compound; space group; system; theory; calculated max. energy gap near EF [eV]; calculated energy of the lowest unoccupied state relative to the highest occupied state [eV]; observed
monoclinic ordered Ba0.5Sr0.5Ga2Te4; #5; neutral Te vacancy (site 2 of 4), 28-atom cell; PBEsol; 0.364; 0.364; -
palladium disulfide (PdS2); -; 2D sheet; HSEsol; 2.188; 2.188; -
trigonal S2Se4Sn3; #156; -; LDA; 0.524; 0.524; -
WMoO6; P4/n; -; PBEsol; 0.807; 0.807; -
GeSi2N4; I-42d; Se substituting for N, 1 in 16; PBE; 0.829; 0.000; -
beta-BaFe2S4; #87; -; WC; 0.480; 0.480; -
Al16P11SAs4; Cm; -; AM05; 1.583; 0.000; -
MnBi2S2Te2; R3m; Sn substituting for Bi (next to 6 S), 12.5% Sn; rev-vdW-DF2; 0.252; 0.000; -
triclinic ordered Sb2Se0.5Te2.5; #1; neutral Se self-interstitial, 30-atom cell; PBE0; 0.982; 0.982; -
CaC2-type barium peroxide; -; -; HSE06@PBE; 3.946; 3.946; -
monoclinic Al2GaN3; #8; neutral H interstitial, 24-atom cell; r2SCAN+D3(BJ); 2.585; 0.000; Al2GaN3 (alloy, P63mc): band gap 4.87 eV (film, optical transmittance and reflectance)
AlCu2GaO4; P-3m1; In substituting for Ga, 1 in 4; HSE06; 2.771; 2.771; undoped CuAl0.5Ga0.5O2 (alloy, R-3m): band gap 2.84 eV (optical absorption)